| Crystal | Symmetry | Case | measured | Method | Remark | Result |
|---|---|---|---|---|---|---|
| BaTaSe3 | P63/mmc | Sc_Ba, sublattice concentration 1/6 | - | PBEsol | - | substitution energy 2.01 eV |
| YRh2Zn3 | P6/mmm | Ru substituting for Rh, 1 in 12 | - | r²SCAN-L | - | density of states within about 0.4 eV of the Fermi level 0.653 states/eV per atom |
| BaVSn2F8 | P-1 | - | - | HSE06 | - | net magnetic moment 0.25 μB/atom |
| Ba2Pd4Zn3Ga | P-4m2 | V_Zn^0 (4-fold site), 30-atom host supercell, chemical potentials taken from the elemental phases | - | PET-OMAD-S (machine-learned potential) | - | formation energy 0.98 eV |
| Ta3B2 | P4/mbm | vanadium substitutional on tantalum (12-fold site), sublattice concentration 1/18 | - | SevenNet-l3i5 (machine-learned potential) | - | substitution energy -0.24 eV |
| ZrTiSn2Se8 | P3m1 | neutral Sn vacancy (site 2 of 2), 48-atom cell | - | r²SCAN+D3(BJ) | doubtful: the moment doesn't fit the electron count, so bands are partly filled on this k-mesh | net spin moment of the cell 3.779 μB; largest spin moment on one atom 0.474 μB |
| ScHCl | R-3m | nanosheet, layer count 1 | - | N12 | - | work function 3.82 eV |
| HfRhPdSn(110) surface | F-43m | d_slab = 9.2 Å | - | PBEsol | - | surface energy 1.45 J/m2 |
| CoNi6Ge | Cm | close pair | - | r2SCAN | - | density of states within about 0.4 eV of the Fermi level 0.970 states/eV per atom; spin polarisation near the Fermi level -62.10 %; net spin moment of the cell 10.53 μB; largest spin moment on one atom 2.104 μB; interaction energy of the pair (negative for attraction) 0.152 eV |
| In2SiS2Se | P-1 | nanosheet, layer count 1 | - | SCAN | doubtful: it includes the strain energy of another functional's geometry | formation energy -0.50 eV/atom |
| La2Ni3Si2 | - | (001) film, about 12 Å thick (on the ordered crystal's own axes), with Pt for the outermost Ni | - | EV93 | - | calculated band gap 0.00 eV |
| Zr2Sn(100) surface | P4/nmm | d_slab = 4.1 Å | - | r2SCAN | - | mean distance to the nearest neighbour 2.906 Å; distance between the film's outermost nuclei 2.488 Å; shortest distance between two atoms 2.884 Å |
| TaMoS3Se | R3m | As_Se, sublattice concentration 1/4 | - | HSE06+D3(BJ) | doubtful: it includes the strain energy of another functional's geometry | substitution energy 1.69 eV |
| Cs2RbI3Br6 | C2/m | - | - | r2SCAN | - | formation energy -1.25 eV/atom |
| La2Cu2GeSn | P-6m2 | - | - | PBEsol | - | density of states within about 0.4 eV of the Fermi level 0.500 states/eV per atom |
| NbFeP | Pnma | - | - | PBEsol+DMFT | - | largest lasting moment of a d shell in the paramagnet 0.122 μB; largest instantaneous moment of a d shell 1.703 μB; mass enhancement of the quasiparticles 1.247 |
| ordered Zn0.75Cd0.25S0.25Se0.5Te0.25 | Pm | - | - | PET-OMAD-S (machine-learned potential) | - | volume 24.3 Å³/atom |
| SrMgGe | Pnma | - | a = 7.8, b = 4.56, c = 8.55 Å (on the paper's own axes) | r2SCAN | - | lattice constant a 7.841 Å; lattice constant b 4.608 Å; lattice constant c 8.558 Å |
| TlTaOBr4 | C2 | - | - | rev-vdW-DF2 | - | lattice constant a 13.22 Å; lattice constant b 3.885 Å; lattice constant c 7.751 Å; density 6.312 g/cm³; mean distance to the nearest neighbour 2.495 Å; mean distance from Ta to its nearest neighbour 1.939 Å |
| Pd3As | P1 | Pb_As, sublattice concentration 1/8 | - | HSE06 | - | density of states within about 0.4 eV of the Fermi level 0.324 states/eV per atom |
| MgLaIrGe2 | I-4m2 | - | - | SevenNet-0 (machine-learned potential) | - | elastic constant C44 29.65 GPa; Poisson's ratio (Hill average) 0.370; longitudinal speed of sound in a polycrystal 4.122 km/s; transverse speed of sound in a polycrystal 1.871 km/s; elastic Debye temperature 231.3 K |
| NbRh | P4/mmm | W_Nb, doped with 25% tungsten | - | LDA (VWN)+SOC | - | density of states within about 0.4 eV of the Fermi level 0.808 states/eV per atom |
| U2Ir2Sn | P4/mbm | - | - | HISS | - | density of states within about 0.4 eV of the Fermi level 0.437 states/eV per atom; spin polarisation near the Fermi level 11.18 %; largest spin moment on one atom 1.934 μB |
| Au3Ag4 | Immm | - | - | MACE-MPA-0 (machine-learned potential) | without LO-TO splitting | highest zone-center phonon frequency 137 cm-1 |
| rock-salt BaO | - | - | BaO (phase not stated): electron mass = 0.59 m_e (600 K, Hall mobility) | HSE06+D3 | - | mean electron effective mass 0.49 m_e |
| CoZnSn | - | (100) slab, about 10 Å thick, orientation given in the ordered crystal's axes, with manganese in place of the outermost cobalt | - | LDA | - | net magnetic moment 0.44 μB/atom |
| MgPSe3 | - | Bi_Se in a sheet, sublattice concentration 1/24 | - | HISS | - | calculated widest gap near the Fermi level 1.503 eV; calculated gap between filled and empty levels 1.503 eV; net spin moment of the cell 1 μB; largest spin moment on one atom 0.283 μB |
| Tl3Al3Se4Te2 | Cm | - | - | r²SCAN+D3(BJ) | - | density 5.827 g/cm³; mean distance to the nearest neighbour 2.550 Å; lattice constant a 17.16 Å; lattice constant b 4.039 Å; lattice constant c 12.58 Å; β of the conventional cell 124.2 ° |
| BaNiGa2(10-10) surface | R-3m | d_slab = 6.0 Å | - | HSE06 | doubtful | density of states within about 0.2 eV of the Fermi level 0.508 states/eV per atom |
| PbCd3SSe3 | Pmm2 | - | - | BLYP | - | mean electron effective mass 0.61 m_e |
| ordered BaIn0.5Ga1.5Ge2 | P-4m2 | Zn_In, sublattice concentration 1/4 | - | PBEsol | - | density of states within about 0.4 eV of the Fermi level 0.335 states/eV per atom |
| Mn2SeSO8 | Amm2 | - | - | PBEsol0 | - | largest spin moment on one atom 4.603 μB |